Computed values

## chalcopyrite CdGeAs2 (I-42d), Ru substituting for Cd, 1 in 10
DFT (r2SCAN) results
substitution energy: 1.56 eV

## AlCaGa2 (#62)
DFT (PBEsol) results
volume: 20.7 Å³/atom

## SnSi5C4Ge2 (Pmm2)
HSEsol results
density of states within about 0.4 eV of the Fermi level: 0.082 states/eV per atom

## CoMnS4V (#8)
PET-OMat-S (machine-learned potential) results
formation energy: -0.70 eV/atom

## Fe3Mn3Ni4(110) slab (#123), 6.9 Å thin film
MEAM (force field) results
surface energy: 1.92 J/m2

## AgMgSc4Zn2(11-20) slab (#166), 9.6 Å thin film
r²SCAN+SOC results
remark: doubtful: it includes the strain energy of another functional's geometry
surface energy: 1.32 J/m2

## Ni5PdTi2 (#139)
MACE-MPA-0 (machine-learned potential) results
transverse speed of sound in a polycrystal: 3.346 km/s
elastic Debye temperature: 480.0 K

## In2TaTi3(110) slab (#123), 4.6 Å thin film
WC results
remark: doubtful: it includes the strain energy of another functional's geometry
surface energy: 1.79 J/m2

## As2Ga2In5P5 (#44), neutral In vacancy (site 3 of 5), supercell size: 28 atoms
DFT (r2SCAN) results
mean outward shift of the defect site's first shell of neighbours: -0.489 Å
largest shift of a host atom: 1.210 Å

## Nb3Ru4Ta(110) slab (#123), 10.7 Å thin film
DFT (r2SCAN) results
calculated band gap: 0.00 eV

## PdYbZn(001) slab (#62), 15.6 Å thin film
hybrid DFT (HSE06) results
calculated band gap: 0.00 eV

## Ag4CaP2 (#136)
DFT (r2SCAN) results
density of states within about 0.4 eV of the Fermi level: 0.150 states/eV per atom

## C3N6Y2 (#12), Ag incorporated on the Y sublattice, 1 out of 6
DFT (r2SCAN) results
remark: doubtful: the result may have an error that comes from the set-up or the analysis
mean distance from the doped site to its 7 nearest neighbours: 2.516 Å

## As4CoP4Rh3 (#1)
DFT (PBEsol) results
remark: doubtful
mean electron effective mass: 0.36 m_e

## Cd4S4SeZn(11-20) slab (#160), 8.2 Å thin film
hybrid DFT (HSE06) results
mean distance to the nearest neighbour: 2.442 Å
distance between the film's outermost nuclei: 6.553 Å
shortest distance between two atoms: 2.267 Å

## w-AsB
hybrid DFT (HSE06) results
volume: 13.6 Å³/atom
measured: AsB (F-43m): volume = 13.63 Å³/atom (diffraction)

## Ru3Rh2CoAl6 (C2/m), Pt substituting for Ru (site 1 of 2), 1 in 6
DFT-LDA results
density of states within about 0.4 eV of the Fermi level: 0.310 states/eV per atom

## ZrPd2Zn2, (100) film, about 11 Å thick (on the ordered crystal's own axes), with Pt for the outermost Pd
DFT (r2SCAN) results
calculated band gap: 0.00 eV

## AgMg4Y5 (#123), neutral Mg vacancy (8-fold site), 40-atom cell, chemical potentials of the pure elements
DFT-LDA results
remark: doubtful: it includes the strain energy of another functional's geometry
formation energy: 1.81 eV

## Ge3Se2Te (P3m1), S substituting for Se (site 2 of 2), 1 in 8
MACE-MPA-0 (machine-learned potential) results
remark: doubtful: it includes the strain energy of another functional's geometry
substitution energy: 0.07 eV

## CuCoS2, (11-20) film, about 12 Å thick (on the ordered crystal's own axes)
DFT (r2SCAN) results
electron affinity: 5.19 eV

## HgMgSe2(010) slab (#8), 4.3 Å thin film
HSE03 results
calculated band gap: 2.61 eV

## In3Pd2 (#164), Pb incorporated on the In sublattice (6-fold site), 1 out of 18
DFT-LDA results
remark: doubtful: it includes the strain energy of another functional's geometry
substitution energy: 0.85 eV

## Cs4TlCl5 (I4), (110) surface, 22.7 Å film
MACE-MPA-0 (machine-learned potential) results
surface energy: 0.21 J/m2

## Cs2O13V5 (#107), neutral O vacancy (site 3 of 4), supercell size: 40 atoms
hybrid DFT (HSE06) results
remark: doubtful
calculated widest gap near the Fermi level: 2.043 eV

## Ag2Co4NbTi (#115), Ta incorporated on the Nb sublattice, 1 out of 4
DFT (r2SCAN) results
remark: doubtful
lattice constant a: 3.704 Å
lattice constant c: 7.834 Å
mean distance from the doped site to its 12 nearest neighbours: 2.683 Å
change in volume per atom: -0.259 %

## HgS2Zn (#26)
DFT (PBEsol) results
volume: 22.1 Å³/atom

## Sr3Ta2O8 (R-3m)
DD-RSH-CAM results
onset of strong absorption (10 per μm): 8.413 eV
reflectance at 589 nm: 7.890 %
refractive index at 589 nm: 1.781
extinction coefficient at 589 nm: 0.000
refractive index at 193 nm: 2.014
extinction coefficient at 193 nm: 0.000

## FeGeMg2Rh4 (#123)
r²SCAN+rVV10 results
density of states within about 0.4 eV of the Fermi level: 0.234 states/eV per atom
spin polarisation near the Fermi level: 0.33 %
largest spin moment on one atom: 3.531 μB

## Zn8S3Se2Te3 (Pm), Sb substituting for Se (site 2 of 2), 1 in 4
HSEsol results
remark: doubtful
calculated widest gap near the Fermi level: 0.759 eV
net spin moment of the cell: 0.000 μB
largest spin moment on one atom: 0.000 μB

## Mn6GeSi (Pm-3)
r²SCAN+rVV10 results
remark: doubtful: the run may have ended in a false, metastable or unconverged electronic or spin state
volume: 11.6 Å³/atom

## CaSb2 (Fddd), Ga substituting for Sb (next to 4 Ca and 8 Sb), 1 in 16
hybrid DFT (HSE06) results
remark: doubtful
density of states within about 0.4 eV of the Fermi level: 0.255 states/eV per atom